Computed values

DFT-PBEsol predicts that CsYS2 (space group R-3m) has a lowest optical phonon at the zone centre (negative if imaginary) of 63.39 cm⁻¹, a mean electronic relative permittivity of 5.226, a long-wavelength refractive index (mean over directions) of 2.286 and a birefringence (extraordinary less ordinary index) of -0.151. GFN1-xTB (tight binding) gives SnGe7Si4 (space group P1) (+0.8% biaxial strain in the (001) plane) an energy relative to the unstrained cell of 1.400 meV/atom and a mean in-plane stress, positive in tension of 1.157 GPa. rVV10 gives Ga$_4$Se$_3$S (space group P6$_3$mc) (+2.4% (0001) biaxial strain, out-of-plane dimension fixed) (remark: without LO-TO splitting) a top optical phonon of 290 cm⁻¹. Experiment gives unstrained Ga4Se3S (alloy, P-6m2) a highest zone-centre phonon of 324.9 cm⁻¹ (300 K, Raman scattering). mBEEF predicts that LaFe2Al (space group R-3m) has a density of states within about 0.2 eV of the Fermi level of 0.681 states/eV per atom, a mean Fermi velocity of 3.335 10⁵ m/s, a spin polarisation near the Fermi level of -36.30 % and a largest spin moment on one atom of 2.251 μB. MACE-MPA-0 (machine-learned potential) gives K$_2$SiH$_6$ (potassium hexahydridosilicate) (space group Fm$\bar{3}$m) an energy of formation of -0.24 eV per atom. SevenNet-0 (machine-learned potential) gives cubic perovskite strontium ferrate(IV) (ε$_{biax}$ = +3% in the (110) plane) a lowest optical phonon at the zone centre (negative if imaginary) of 85.60 cm⁻¹. PET-OMAD-S (machine-learned potential) gives Al$_4$InSb$_5$ (space group I$\bar{4}$) (remark: without LO-TO splitting) a top optical phonon of 307 cm⁻¹. MACE-MPA-0 (machine-learned potential) gives In$_2$PdPtTi$_2$ (space group P$\bar{6}$m2) an elastic constant C44 of 16.20 GPa, a Poisson's ratio (Hill average) of 0.390, a longitudinal speed of sound in a polycrystal of 3.966 km/s, a transverse speed of sound in a polycrystal of 1.687 km/s and an elastic Debye temperature of 218.8 K. WC predicts that Zn$_4$HgS$_3$Se$_2$ (space group R3m) has a calculated band gap of 0.27 eV. SevenNet-0 (machine-learned potential) gives SrCa2N2 (space group P-3m1) a volume of 19.0 Å³ per atom. DFT (r2SCAN) gives SnPbTeSe (space group P2$_1$/m) (strained +3.6% in shear between [100] and [010]) a calculated smallest direct gap of 0.386 eV. DFT (r2SCAN) predicts that ZrCdRb$_2$O$_4$ (space group I$\bar{4}$) has a hole mass (harmonic mean over directions) of 3.209 m_e. PBE0 predicts that In2Ga3P4Sb (space group R3m) (-0.8% biaxial strain in the (0001) plane) has a calculated smallest direct gap of 1.006 eV, an energy relative to the unstrained cell of 1.566 meV/atom and a mean in-plane stress, positive in tension of -1.303 GPa. OFR2 predicts that Pd$_2$ReTi$_3$ (space group P4/mmm) (lattice parameters set to Ti$_3$ReNi$_2$ values) has a density of states within about 0.2 eV of the Fermi level of 0.930 states/eV per atom. DFT (r2SCAN) gives PbCdSSe (space group P3m1) an energy of formation of -0.62 eV per atom. DFT-PBEsol gives Sn$_4$Sr$_4$As$_3$P (space group Cm) a density of 5.372 g/cm³, a mean distance to the nearest neighbour of 2.879 Å, a lattice constant a of 8.512 Å, a lattice constant b of 8.296 Å, a lattice constant c of 9.699 Å and a β of the conventional cell of 102.7 °. DFT (r2SCAN) gives Zn$_2$CdMgTe$_4$ (space group R3m) a lowest optical phonon at the zone centre (negative if imaginary) of 27.49 cm⁻¹, a mean electronic relative permittivity of 6.972 and a long-wavelength refractive index (mean over directions) of 2.640. hybrid DFT (HSE06) predicts that Zn$_2$Cu$_4$Si$_2$Se$_7$S (space group Pm) has a calculated band gap of 1.79 eV. HISS+SOC predicts that AlAgPdHf (space group F$\bar{4}$3m) has a volume of 16.9 Å³ per atom. hybrid DFT (HSE06) gives antiperovskite Mn3PtN (space group Pm-3m) (on the lattice of Mn3CuN) (remark: without LO-TO splitting) a top optical phonon of 621 cm⁻¹. Stillinger-Weber (force field) predicts that Cd$_3$SeTe$_2$ (space group I$\bar{4}$m2) has a volume of 31.8 Å³ per atom. SevenNet-l3i5 (machine-learned potential) predicts that PbSr$_4$O$_5$ (space group I4) (remark: without LO-TO splitting) has a top optical phonon of 362 cm⁻¹. DFT (r2SCAN) gives Hf$_2$SrBaO$_6$ (space group R3) a lowest optical phonon at the zone centre (negative if imaginary) of 103.5 cm⁻¹, a mean electronic relative permittivity of 3.732, a long-wavelength refractive index (mean over directions) of 1.932 and a birefringence (extraordinary less ordinary index) of -0.078. PET-OMAD-S (machine-learned potential) predicts that CdCa$_2$H$_6$ (space group Fm$\bar{3}$m) has a shear modulus (Hill average) of 24.62 GPa, a Young's modulus (Hill average) of 63.09 GPa, an elastic constant C11 of 78.39 GPa, an elastic constant C12 of 32.88 GPa, an elastic constant C44 of 25.95 GPa and a Poisson's ratio (Hill average) of 0.281.